1. Nb$_2$MoO$_8$ (space group #35): HSE calculated E$_g$^dir 3.063 eV
2. Pb$_5$ZnSe$_3$Te$_3$ (space group #156): r²SCAN effective mass of electrons 0.20 m_0
3. Ta$_2$NbSe$_4$ (space group #6), same cell size and shape as Ta$_2$NbTe$_4$: GGA-PBEsol mean density of states in a window of roughly ±0.4 eV centred on E$_F$ 0.524 states/eV per atom
4. Nb2MoAl (space group P42/mmc): LDA (remark: doubtful: it includes the strain energy of another functional's geometry) energy per atom referenced to the Fm$\bar{3}$m atomic arrangement -50.70 meV per atom
5. C$_{14}$H$_{22}$CuN$_4$ (space group #2): HSE06+D3(BJ) (remark: doubtful: the cell isn't fully relaxed) maximum local spin moment 0.689 μB
6. MoZn$_4$Cd$_2$ (space group #139): GGA-PBEsol c$_{44}$ 64.87 GPa, ν (Hill average) 0.295, polycrystalline longitudinal sound velocity 4.522 km/s, isotropic aggregate V$_S$ 2.436 km/s, Debye temperature Θ$_D$ from the average sound velocity 312.6 K
7. FeCoPdNi (space group #10), under biaxial strain of +1% in the (001) plane: WC mean density of states in a window of roughly ±0.2 eV centred on E$_F$ 0.940 states/eV per atom, mean carrier speed at the Fermi energy 3.130 10⁵ m/s, spin polarisation of the electronic states near the Fermi level -68.81 %, maximum local spin moment 2.919 μB, strain energy 3.390 meV per atom, average in-plane stress (σ$_{xx}$ + σ$_{yy}$)/2 (tensile > 0) 4.376 GPa
8. Sc5Zn4Al (space group P4/mmm): GGA-PBEsol (remark: without LO-TO splitting) highest Γ-point phonon frequency 283 cm^-1
9. TiNb2AlC2 (space group P63/mmc): r²SCAN V/N 13.1 A^3/atom
10. CoCuInSb (space group #10), +1.6% [010] uniaxial strain: GGA-PBEsol mean density of states in a window of roughly ±0.2 eV centred on E$_F$ 0.504 states/eV per atom, strain energy 1.519 meV per atom, σ (uniaxial, tension positive) 1.866 GPa
11. wurtzite CdTe (space group #186): r²SCANh calculated band gap 1.69 eV; vs experiment: CdTe (P63mc): band gap 1.47 eV (film, UV-Vis absorption)
12. Au$_7$In$_2$Ga$_2$ (space group #12), under biaxial strain of -0.5% in the (001) plane: GGA-PBEsol longest Ga bond length in the first coordination shell 2.726 Å, ε$_{zz}$ (z normal to the (001) plane) 0.766 %
13. NbMoAs$_4$ (space group #10): r²SCAN unit-cell edge length a 7.785 Å, unit-cell parameter b 3.376 Å, c-axis lattice parameter 8.667 Å, D$_{calc}$ 7.685 g cm⁻³, average nearest-neighbor distance 2.581 Å, lattice parameter β (conventional cell) 112.0 deg
14. Cs$_2$ScBr$_5$ (space group #123), same cell size and shape as Cs$_2$ScCl$_5$: PET-OMAD-S (machine-learned potential) c$_{44}$ 9.92 GPa, ν (Hill average) 0.295, polycrystalline longitudinal sound velocity 2.938 km/s, isotropic aggregate V$_S$ 1.585 km/s, Debye temperature Θ$_D$ from the average sound velocity 162.5 K
15. KCoF3 (space group P4/mmm), -0.75% uniaxial strain along [001]: r²SCAN calculated band gap 0.00 eV
16. Ba$_2$HfO$_4$ (space group #139), under biaxial strain of -1% in the (110) plane: GGA-PBEsol unit-cell edge length a 4.130 Å, c-axis lattice parameter 13.20 Å, D$_{calc}$ 7.629 g cm⁻³, average nearest-neighbor distance 2.215 Å, smallest first-neighbour distance of oxygen 2.065 Å, longest O bond length in the first coordination shell 2.082 Å
17. Mn$_2$CuSnS$_4$ (space group #121): GGA-PBEsol D$_{calc}$ 4.278 g cm⁻³, average nearest-neighbor distance 2.324 Å, unit-cell edge length a 5.429 Å, c-axis lattice parameter 11.07 Å, Cu-site bond length averaged over the 4 nearest neighbours 2.275 Å
18. alpha-AgGaO2 (space group R-3m): GGA-PBEsol calculated band gap 0.65 eV; vs experiment: band gap 2.38 eV (α, delafossite)
19. ordered Ge$_{0.5}$Si$_{3.5}$C (space group #8): rVV10 (remark: doubtful: it includes the strain energy of another functional's geometry) enthalpy of formation 0.25 eV atom⁻¹
20. Y$_3$Co$_2$Zn (space group #123): WC (remark: doubtful: it includes the strain energy of another functional's geometry) enthalpy of formation -0.18 eV atom⁻¹
21. Ni$_2$Pd (space group #10): TM net magnetization 0.59 μ_B/atom
22. V3Se (space group I-42m): r²SCAN+D3(BJ)-ATM mean density of states in a window of roughly ±0.4 eV centred on E$_F$ 0.835 states/eV per atom
23. Co3Mo2Al (space group P4/mmm), on the lattice of Ti3Mo2Al: r²SCAN bulk modulus K 58 GPa
24. In$_3$AlN$_3$As (space group #156), same cell size and shape as In$_3$AlN$_3$P: MS2 mean density of states in a window of roughly ±0.2 eV centred on E$_F$ 0.132 states/eV per atom
25. NiPtTe$_{10}$ (space group #12), under biaxial strain of -2% in the (001) plane: HISS mean density of states in a window of roughly ±0.4 eV centred on E$_F$ 0.261 states/eV per atom
26. VMnPt4Al2 (space group P4mm): GGA-PBEsol unit-cell edge length a 3.946 Å, c-axis lattice parameter 7.310 Å, D$_{calc}$ 13.71 g cm⁻³, average nearest-neighbor distance 2.682 Å, smallest first-neighbour distance of manganese 2.680 Å, longest Mn bond length in the first coordination shell 2.790 Å
27. TaCo6Cu (space group P4/mmm): GGA-PBEsol net magnetization 0.91 μ_B/atom
28. Mn$_3$GeSn$_2$ (space group #191), ↑↓↑↓ spin stacking of (0001) planes: PBEsol+SOC net magnetization 0.00 μ_B/atom
29. P$_3$Cl$_{14}$Br (space group #87): r²SCAN (remark: doubtful) hole effective mass (harmonic mean over directions) 8.645 m_0
30. Ti3Ag3Au (space group Cmmm), -1.6% biaxial strain in the (010) plane: GGA-PBEsol net magnetization 0.08 μ_B/atom
31. SbRhF$_6$ (space group #148): HSE calculated E$_g$^dir 3.477 eV
32. Cu$_4$Ag$_2$PdIn$_3$Sn$_2$ (space group #6), uniaxially strained by +3% along [001], zero transverse strain: GGA-PBEsol (remark: doubtful) strain energy 5.026 meV per atom